{"compound": "HfSn2TeSe5", "system": "freestanding sheet", "method": "LDA", "D(E) averaged from about 0.4 eV below to about 0.4 eV above EF [states/eV per atom]": 0.214}
{"compound": "P-gold(I) bromide", "system": "freestanding sheet, layer count 2", "method": "r2SCAN+D3(BJ)", "ionization potential (IP) [eV]": 5.50}
{"compound": "Ta4C3", "space_group": "R3m", "system": "neutral missing Ta atom (site 2 of 4), supercell of 28 atoms", "method": "GGA-PBE", "average displacement of first-nearest-neighbor atoms away from the defect site [Å]": -0.014, "greatest distance moved by any host atom [Å]": 0.085}
{"compound": "Ta2VC3", "space_group": "Immm", "method": "SevenNet-0 (machine-learned potential)", "softest optical mode frequency at q = 0 (negative if unstable) [cm^-1]": 85.15}
{"compound": "AlMo3C2N2", "space_group": "P-3m1", "system": "O incorporated on the N sublattice, 25% O substitution", "method": "GGA-PBEsol", "D(E) averaged from about 0.4 eV below to about 0.4 eV above EF [states/eV per atom]": 0.255}
{"compound": "luzonite AlGa3As4", "space_group": "P-43m", "method": "MACE-MPA-0 (machine-learned potential)", "enthalpy of mixing ΔH_mix from the F-43m end members AlAs and GaAs [meV atom⁻¹]": -1.262}
{"compound": "YScTa2O8", "space_group": "P2", "system": "neutral Y self-interstitial, supercell of 24 atoms", "method": "GGA-PBEsol", "total spin magnetic moment of the cell [μB]": 1.001, "maximum local spin moment [μB]": 0.308}
{"compound": "ZrO2", "space_group": "Pca21", "system": "(100) surface, 5.3 Å film", "method": "LDA", "ionization potential (IP) [eV]": 7.47}
{"compound": "LuScAsP", "space_group": "I-4m2", "method": "PET-MAD-S 1.6 (machine-learned potential)", "Hill-averaged shear modulus GH [GPa]": 66.91, "VRH Young's modulus [GPa]": 161.3, "frequency of the highest optical mode at Γ in the computed cell [cm^-1]": 308.2, "enthalpy of mixing ΔH_mix from the P4/mmm end members LuScP2 and LuScAs2 [meV atom⁻¹]": 2.830}
{"compound": "ordered Sn0.2Si0.8C", "space_group": "R3m", "system": "neutral Li interstitial defect, supercell of 30 atoms", "method": "GGA-PBE", "greatest distance moved by any host atom [Å]": 0.092}
{"compound": "aluminum tantalate", "space_group": "I41md", "system": "neutral Ta on the Al site, supercell of 36 atoms", "method": "GGA-PBE", "average displacement of first-nearest-neighbor atoms away from the defect site [Å]": 0.080, "greatest distance moved by any host atom [Å]": 0.170}
{"compound": "alpha-vanadium pentoxide", "space_group": "Pmmn", "system": "neutral missing O atom (3-fold site), 28-site supercell, μ_V at the V-rich limit", "method": "LDA", "remark": "doubtful: it includes the strain energy of another functional's geometry", "formation energy E_f [eV]": -1.23}
{"compound": "ordered Zr0.5Ti0.5Si2", "space_group": "F222", "method": "GGA-PBEsol", "remark": "doubtful: it includes the strain energy of another functional's geometry", "enthalpy of formation [eV per atom]": -0.63}
{"compound": "Mn2PAs", "space_group": "Pmc21", "method": "PET-OMat-S (machine-learned potential)", "atomic volume [Å^3/atom]": 13.1}
{"compound": "GaFeO3", "space_group": "R32", "system": "Si incorporated on the Ga sublattice, 1/8 substitution", "method": "GGA-PBE", "remark": "not the ground state", "cell length a [Å]": 5.071, "c-axis lattice parameter [Å]": 13.61, "mean dopant–neighbour distance over the 6 closest atoms [Å]": 1.840, "change in cell volume per atom [%]": -2.459}
{"compound": "chalcopyrite CuGaSe2", "space_group": "I-42d", "experiment": "volume = 21.76 Å³/atom (293 K, diffraction)", "method": "GGA-PBE", "atomic volume [Å^3/atom]": 22.9}